DFT results

Task: estimate the vdW-DF-cx result for Rb2TeI6 [Fm-3m].
Answer: calculated electronic band gap 0.87 eV
In the lab, Rb2TeI6 (P4/mnc) shows an optical gap of 1.46 eV (300 K, diffuse reflectance).

Q: What does SG4 give for Zr2MoSi2 [P4/mbm]?
A: The calculated electronic band gap is 0.00 eV.

Task: estimate the BEEF-vdW result for Y2Ni3InGe4 [P-4m2] (remark: doubtful).
Answer: average DOS within approximately ±0.2 eV of the Fermi level 0.344 states/eV per atom

Q: What does PBEsol give for VCo4Ga3 [Cmcm]?
A: The heat of formation is -0.32 eV/atom.

Q: What does r²SCAN-L give for Ti2WPt3 [P3m1] (at p = 12 GPa)?
A: The spin polarization P close to the Fermi level is -3.52 % and the max. atomic spin moment ms is 0.396 μ_B.

Task: estimate the PBEsol result for SrNi3B [Imma].
Answer: compression modulus 109 GPa

Task: estimate the r2SCAN result for WAs [Cmcm] (under biaxial strain of -3% in the (001) plane).
Answer: average DOS within approximately ±0.4 eV of the Fermi level 0.558 states/eV per atom, E_strain 28.49 meV per atom and average in-plane normal stress (+ tensile, − compressive) -9.017 GPa

Q: What does PBEsol+DMFT give for Co2Pt [Cm]?
A: The max. long-lived d moment (PM state) is 1.169 μ_B, the max. d-shell μ_inst is 1.757 μ_B and the m*/m_band is 2.562.

Task: estimate the PET-OMAD-S (machine-learned potential) result for Pd3In [Pm-3m] (+2.4% biaxial strain in the (110) plane).
Answer: volume 16.0 Å³ per atom

Task: estimate the PBEsol result for MnAlGe [Pmmn] (two-up, two-down spin sequence).
Answer: average DOS within approximately ±0.4 eV of the Fermi level 0.562 states/eV per atom and max. atomic spin moment ms 1.859 μ_B
Measurements on MnAlGe (Cu2Sb type, P4/nmm) find an ordered moment of 1.7 μB (for Mn, M(I) site).

Task: estimate the PET-MAD-S 1.6 (machine-learned potential) result for WMo2Ni2 [I4mm] (uniaxial strain ε = -0.8% along [001]).
Answer: E_strain 0.978 meV per atom and longitudinal stress in uniaxial tension (+) or compression (−) -2.881 GPa

Task: estimate the HSE06 result for NaBrF2 [R-3m].
Answer: calculated minimum direct band gap 3.142 eV

Task: estimate the Stillinger-Weber (force field) result for Cd7HgSeTe7 [R3m].
Answer: elastic tensor component C44 18.25 GPa, νH 0.301, longitudinal sound velocity vl (polycrystalline) 3.391 km s⁻¹, vt (polycrystal) 1.809 km s⁻¹ and Debye temperature from elastic constants 187.3 K

Task: estimate the HSE06+D3 result for C3H3ClN2O3 [P21/m].
Answer: density 1.781 g/cm3, mean nearest-neighbour distance 1.256 Å, lattice constant a 6.739 Å, unit-cell parameter b 6.250 Å, cell parameter along the c axis 6.935 Å and ∠(a, c) of the conventional cell 106.0 °

Q: What does SevenNet-0 (machine-learned potential) give for BaAg2IrF8 [P2/m] (under biaxial strain of +4.5% in the (100) plane)?
A: The volume is 17.5 Å³ per atom.

Q: What does PBEsol give for CuAu5Ga2Bi2 [P3m1]?
A: The density is 12.44 g/cm3, the mean nearest-neighbour distance is 2.665 Å, the lattice constant a is 4.392 Å, the cell parameter along the c axis is 12.83 Å and the average distance from the Cu site to its 7 nearest neighbors is 2.753 Å.